DFT results

In the lab, unstrained SiO2 (C2221) shows a volume of 15.08 Å³/atom (diffraction). Within CHGNet 0.3.0 (machine-learned potential), orthorhombic tridymite (SiO2) in C2221 (uniaxial strain ∥ [010]: +3%) is found to have a volume per atom of 16.1 Å^3/atom.
Experimentally, unstrained AuTe2I (Pmma) has a volume of 30.24 Å³/atom (diffraction). AuTe2I in Pmma ((001)-plane biaxial strain: -1%) was studied in GGA-PBE, where its volume per atom equals 32.2 Å^3/atom.
HgZn2PAs in P4mm was studied in PBE+D3(BJ), where its volume per atom equals 20.8 Å^3/atom.
Experimentally, unstrained Ba3SrNb2O9 (P63/mmc) has a volume of 16.33 Å³/atom (diffraction). Ba3SrNb2O9 in P-3m1 (+1.5% biaxial strain in the (0001) plane) was studied in LDA, where its volume per atom equals 15.1 Å^3/atom.
In the lab, CuInSe2 (I-42d) shows a volume of 24.24 Å³/atom (diffraction). Within GGA-PBEsol, CuInSe2 in Pmn21 is found to have a volume per atom of 25.0 Å^3/atom.
HfTi3N4 in R-3m (+1% uniaxial strain along [0001]) was studied in PET-MAD-S 1.6 (machine-learned potential), where its volume per atom equals 10.1 Å^3/atom.
Hf2ZrV in Imm2 ((001)-plane biaxial strain: -0.5%) was studied in PET-OMat-S (machine-learned potential), where its volume per atom equals 20.5 Å^3/atom.
Within SevenNet-l3i5 (machine-learned potential), Pb4SnSe5 in I4/mmm ((001)-plane biaxial strain: -1.2%) is found to have a volume per atom of 29.1 Å^3/atom.
Within GGA-PBE, Co2MoVP4 in P-6m2 is found to have a volume per atom of 13.1 Å^3/atom.
Within PET-OMat-S (machine-learned potential), ZrV3O8 in C2/m is found to have a volume per atom of 11.0 Å^3/atom.
BaCr4O9 in P-6c2 was studied in PBE+U, where its volume per atom equals 15.4 Å^3/atom.
Within GGA-PBEsol, Ag8O3S in P-42m is found to have a volume per atom of 18.9 Å^3/atom.
Fe6SiO8 in P63mc was studied in PBE+U, where its volume per atom equals 15.2 Å^3/atom.
Within MEAM (force field), PdNi in P-6m2 ((10-10)-plane biaxial strain: -1.5%) is found to have a volume per atom of 13.0 Å^3/atom.
ReMoO6 in Imma (pressure: 4.5 GPa) was studied in GGA-PBEsol, where its volume per atom equals 13.2 Å^3/atom.
Within r²SCAN, Ti3TaAl8 in Imm2 ((010)-plane biaxial strain: +2%) is found to have a volume per atom of 16.1 Å^3/atom.
Within PET-MAD-S 1.6 (machine-learned potential), CsMgF3 in Pm-3m is found to have a volume per atom of 14.7 Å^3/atom.
Within LDA, LaAgSTe in P21/c ((010)-plane biaxial strain: +1.6%) is found to have a volume per atom of 24.5 Å^3/atom.
Within LDA, ordered Sn0.25Si0.75C in P-43m (uniaxial strain ∥ [111]: -2.4%) is found to have a volume per atom of 11.1 Å^3/atom.
AgCu2Al3 in Fmm2 ((001)-plane biaxial strain: +1.6%) was studied in GGA-PBEsol, where its volume per atom equals 14.9 Å^3/atom.
Cs4HFBr2 in Cmmm ((010)-plane biaxial strain: -2.4%) was studied in GGA-PBE, where its volume per atom equals 37.1 Å^3/atom.
Within PET-OMat-S (machine-learned potential), In2AuCl3 in P-3m1 (at 1.5 GPa) is found to have a volume per atom of 27.2 Å^3/atom.
KLaZr2O6 in Pmm2 was studied in MACE-MPA-0 (machine-learned potential), where its volume per atom equals 14.8 Å^3/atom.
LaScTa2O8 in Cm was studied in SevenNet-0 (machine-learned potential), where its volume per atom equals 13.9 Å^3/atom.
Measurements on unstrained PaIr3 (Pm-3m) find a volume of 16.57 Å³/atom (diffraction). Within PET-MAD-S 1.6 (machine-learned potential), PaIr3 in Pm-3m ((001)-plane biaxial strain: -2.4%) is found to have a volume per atom of 16.5 Å^3/atom.
AlGe2TaO6 in Fm-3m (pressure: 8 GPa) was studied in GGA-PBEsol, where its volume per atom equals 10.8 Å^3/atom.
Within r²SCAN, Mg3SnSe2Te2 in Pmmm (uniaxial strain ∥ [001]: +1.5%) is found to have a volume per atom of 25.5 Å^3/atom.
ordered Zr0.25Ti0.75Si in P21/m (uniaxial strain ∥ [010]: +1.5%) was studied in PET-MAD-S 1.6 (machine-learned potential), where its volume per atom equals 15.7 Å^3/atom.
When MgCuSb (F-43m) is measured, the volume is 19.55 Å³/atom (diffraction). Within PET-MAD-S 1.6 (machine-learned potential), half-Heusler MgCuSb is found to have a volume per atom of 19.7 Å^3/atom.
Within PET-OMat-S (machine-learned potential), Sn2SiC3 in Cm is found to have a volume per atom of 17.4 Å^3/atom.
Within CHGNet 0.3.0+D3(BJ) (machine-learned potential), GaAl2PAs2 in P3m1 (+1.5% biaxial strain in the (0001) plane) is found to have a volume per atom of 21.9 Å^3/atom.
In experiments on Pt (Fm-3m), the volume is 15.09 Å³/atom (diffraction). Within r²SCAN, Pt is found to have a volume per atom of 15.4 Å^3/atom.